First-principles data

crystal  symmetry  case  theory  remark  result  lab value
BiPd6Ta  P4/mmm  -  HSE06  -  cell volume per atom 16.2 Å^3/atom  -
MgCaSr2Cl8  Cmmm  -  MACE-MPA-0 (machine-learned potential)  without LO-TO splitting  ω_max(Γ) 241 cm-1  -
Mo2TiSi3C6  P3m1  -  HSE06  -  theoretical band gap 0.00 eV  -
CoMo4Nb  F-43m  fixed NbFe4Co cell  PET-OMat-S (machine-learned potential)  -  polycrystalline shear modulus in the Voigt-Reuss-Hill approximation 120.2 GPa; Young's modulus (Voigt–Reuss–Hill average) 337.4 GPa; stiffness matrix element C11 708.5 GPa; stiffness matrix element C12 524.5 GPa; stiffness matrix element C44 143.6 GPa; Poisson's ratio (Hill) 0.404  -
Li2MnBr5  Cm  -  PBEsol  -  effective mass of electrons 0.80 m_e  -
MoTiZr2N4  P2/m  +3% equibiaxial strain in (100)  r2SCAN  -  mean density of states in a window of roughly ±0.2 eV centred on EF 0.326 states/eV per atom; E(ε) − E(0) 28.11 meV/atom; direction-averaged in-plane stress σip (positive for tension) 13.92 GPa  -
C4H16B5NO11  P1  +1.5% biaxial strain in the (001) plane  HSE06+D3  -  theoretical minimum direct band gap 7.194 eV  -
zinc metasilicate (ZnSiO3)  R3c  -  MACE-MPA-0 (machine-learned potential)  -  cell volume per atom 8.7 Å^3/atom  ZnSiO3 (C2/c): volume = 11.05 Å³/atom (diffraction)
Ag2SrGeS2Se2  P1  -  r2SCAN  doubtful: the result may have an error that comes from the set-up or the analysis  longest S–X distance (X = first-shell neighbor) 2.794 Å  -
PtRuP  F-43m  +0.5% equibiaxial strain in (110)  PBEsol  -  cell volume per atom 14.3 Å^3/atom  -
Sc2LuAl3O9  P3m1  -  MACE-MPA-0 (machine-learned potential)  without LO-TO splitting  ω_max(Γ) 818 cm-1  -
CaNbB4  P6/mmm  -  r2SCAN  -  cell volume per atom 10.5 Å^3/atom  -
Y2Pt3PdGa2  P3m1  -  r2SCAN  -  cell volume per atom 18.7 Å^3/atom  -
α-tin(II) selenide  Pnma  +0.75% [001] uniaxial strain  HSE06  -  theoretical minimum direct band gap 1.423 eV  unstrained SnSe (orthorhombic, Pnma): smallest direct gap = 1.2 eV (300 K)
PtVSe3Te  Cm  -  SevenNet-l3i5 (machine-learned potential)  doubtful: it includes the strain energy of another functional's geometry  ΔHf -0.46 eV/atom  -
Mo2Ru3  P3m1  -  rSCAN  -  mean density of states in a window of roughly ±0.2 eV centred on EF 0.882 states/eV per atom  -
PtCoFe2  P-6m2  -  MACE-MPA-0 (machine-learned potential)  without LO-TO splitting  ω_max(Γ) 208 cm-1  -
ScSr4Ba  Amm2  -  HSE06  -  ΔHf 0.25 eV/atom  -
AlIn2As2Sb  P-3m1  -  MACE-MPA-0 (machine-learned potential)  -  cell volume per atom 23.5 Å^3/atom  -
Co2IrSc  P4/mmm  -  MACE-MPA-0 (machine-learned potential)  -  cell volume per atom 13.8 Å^3/atom  -
Pt2PdTi3Si3  P3m1  -  MACE-MPA-0 (machine-learned potential)  -  stiffness matrix element C44 25.67 GPa; Poisson's ratio (Hill) 0.389; speed of sound (longitudinal, polycrystalline) 4.598 km s⁻¹; transverse elastic wave velocity in the polycrystal 1.963 km s⁻¹; θD^el 254.9 K  -
Mn4NbTi3  Pmmm  -  revTPSS  -  mean density of states in a window of roughly ±0.2 eV centred on EF 0.967 states/eV per atom  -
Cu2LiSbS4  I-42m  -  SCAN0  -  theoretical minimum direct band gap 2.019 eV  -
C2H8FN4O4P  Cc  at 1.5 gigapascals  r²SCAN+D3(BJ)-ATM  -  theoretical minimum direct band gap 5.550 eV  -
Sc4Ag2HgAl  R-3m  on the lattice of Sc4Ag2ZnAl  r2SCAN  -  stiffness matrix element C33 189.2 GPa; stiffness matrix element C44 33.25 GPa; Poisson's ratio (Hill) 0.339; speed of sound (longitudinal, polycrystalline) 4.760 km s⁻¹; transverse elastic wave velocity in the polycrystal 2.350 km s⁻¹; θD^el 291.4 K  -
Sc5PSe4  I4/m  -  SevenNet-l3i5 (machine-learned potential)  -  ΔHf -1.68 eV/atom  -
Mg8SeTe7  Pmm2  -  PET-OMat-S+D3(BJ) (machine-learned potential)  -  polycrystalline shear modulus in the Voigt-Reuss-Hill approximation 10.31 GPa; Young's modulus (Voigt–Reuss–Hill average) 28.39 GPa; Poisson's ratio (Hill) 0.377; speed of sound (longitudinal, polycrystalline) 3.714 km s⁻¹; transverse elastic wave velocity in the polycrystal 1.652 km s⁻¹; θD^el 174.7 K  -
VNi2AgS4  P-42m  +2% biaxial strain parallel to (001), zero out-of-plane strain  HSE06  doubtful  theoretical band gap 1.24 eV  -
Pt2SnSSe5  Cm  -  r²SCAN+D3(BJ)  -  volumetric mass density 7.618 g/cm^3; ⟨dNN⟩ 2.497 Å; a-axis lattice constant 19.28 Å; cell length b 3.729 Å; lattice constant c 5.673 Å; conventional unit cell angle β 90.33 degrees  -
Cu3Nb  Fm-3m  -  LDA  doubtful: it includes the strain energy of another functional's geometry  ΔHf 0.10 eV/atom  -
CsH3Zn2S2O10  C2/m  -  SevenNet-0 (machine-learned potential)  -  cell volume per atom 13.6 Å^3/atom  -
Au2Ge3  P63/mmc  -  HSE06  -  ΔHf 0.16 eV/atom  -